Simulation summary

According to DFT (PBE), Hf₂Ti₂CN₃ (Pmm2) (-1.5% equibiaxial strain in (010)) has a volume per atom of 10.7 A^3/atom.
At the r²SCAN0 level, AlGa₃Sb₄ (P3m1) (at 4 GPa) shows a computed energy band gap of 1.82 eV.
At the vdW-DF-cx level, ZrAuPb₂ (P4/nmm) shows a volume per atom of 23.2 A^3/atom.
At the optB88-vdW level, HfSn₃S₇Se (Pm) shows a K0 of 34 GPa.
At the DFT (r2SCAN) level, Y₂ScInN₄ (R3m) (-4.5% equibiaxial strain in (0001)) shows a conduction-band effective mass of 0.36 mₑ.
According to DFT (PBE), magnesium aluminum oxide (R3m) (-0.5% equibiaxial strain in (0001)) has a volume per atom of 9.6 A^3/atom. Experiment gives unstrained MgAl2O4 (Fd-3m) a volume of 9.87 Å³/atom (diffraction).
According to PET-OMAD-S+D3(BJ) (machine-learned potential), AsPTe3 (C2/m) has a wavenumber of the lowest-lying optical phonon at the Brillouin zone centre (negative if imaginary) of 51.92 cm^-1.
According to PET-OMAD-S (machine-learned potential), aluminium antimonide (F4̄3m) (-1.2% equibiaxial strain in (111)) has an energy relative to the unstrained structure of 2.908 meV atom⁻¹ and an average in-plane stress (tensile positive) of -1.371 GPa.
According to GFN1-xTB (tight binding), PtSe (Fm3̄m) has a computed energy band gap of 0.00 eV.
According to DFT (PBEsol), ZrTiSi₂ (Cmmm) (remark: without LO-TO splitting) has an ω_max(Γ) of 352 cm^-1.
According to rev-vdW-DF2, CdCl2 (R-3m) (-1.5% biaxial strain in the (0001) plane) has a volume per atom of 24.5 A^3/atom. In experiments on unstrained CdCl2 (R-3m), the volume is 24.94 Å³/atom (diffraction).
According to MACE-MPA-0 (machine-learned potential), titanium monoboride (Pnma) has a volume per atom of 10.5 A^3/atom. In the lab, TiB (Pnma) shows a volume of 10.67 Å³/atom (diffraction).
At the DFT (PBEsol) level, AgEuHfWO₆ (F4̄3m) (remark: doubtful) shows a DOS near EF (about ±0.2 eV) of 0.359 states/eV per atom and a spin polarization ratio near the Fermi energy of 29.65 %.
According to DFT (PBE), Y₂Sc₃N₅ (R3̄m) (biaxially strained by -4.5% in the (0001) plane, cell otherwise fixed) has an average nearest-neighbour interatomic distance of 2.260 angstrom, a minimum distance from N to its nearest neighbors of 2.229 angstrom and a longest N bond length in the first coordination shell of 2.332 angstrom.
At the LAK level, LiCuH₂ (P4/mmm) shows a formation enthalpy of -0.09 eV per atom.
At the DFT (PBE) level, Zr₃Si₃N₈ (Pm) shows a conduction-band effective mass of 0.94 mₑ.
According to DFT (LDA), TaVF (Cm) (+3% biaxial strain in the (001) plane, other dimensions held) has an average nearest-neighbour interatomic distance of 2.140 angstrom, a minimum distance from V to its nearest neighbors of 2.035 angstrom and a longest V bond length in the first coordination shell of 2.212 angstrom.
At the DFT (PBE) level, TaZrC₂ (R3̄m) (at the lattice parameters of TaNbC₂) shows a DOS near EF (about ±0.2 eV) of 0.269 states/eV per atom and a mean magnitude of the group velocity on the Fermi surface of 7.504 10⁵ m/s.
At the DFT (PBEsol) level, Sn₂HfS₆ (P3̄m1) (-2% equibiaxial strain in (0001)) shows a hole eff. mass (directional harmonic avg.) of 0.354 mₑ.
At the rev-vdW-DF2 level, an ultrathin sheet of tin(IV) selenide (at the lattice parameters of SnS₂) shows a wavenumber of the lowest-lying optical phonon at the Brillouin zone centre (negative if imaginary) of 106.0 cm^-1.
At the r²SCAN+rVV10 level, Si₂GeSn (Pmm2) (-1.6% equibiaxial strain in (001)) (remark: doubtful: the gap is so narrow that the bands may be crossed or inverted) shows a computed energy band gap of 0.12 eV.
At the CHGNet 0.3.0 (machine-learned potential) level, SrPbTi₂O₆ (Pmm2) (-1.5% equibiaxial strain in (010)) shows a volume per atom of 12.7 A^3/atom.
At the PBE+D3(BJ) level, NbW₂MoS₈ (P3m1) (+0.8% equibiaxial strain in (0001)) shows an a of 3.213 angstrom, a cell length c of 23.98 angstrom, a ρ of 6.298 g/cc, an average nearest-neighbour interatomic distance of 2.424 angstrom, a minimum distance from S to its nearest neighbors of 2.412 angstrom and a longest S bond length in the first coordination shell of 2.446 angstrom.
At the WC level, CaMn₂O₄ (C2/c) shows a computed lowest direct bandgap of 1.465 eV.